How well do first-principles methods describe Sc6AgTe2 (Pnma)?

### Volume
| source | value | notes |
|---|---|---|
| r²SCAN | 23.57 Å³/atom | calculated |
| lab | 23.34 Å³/atom | diffraction |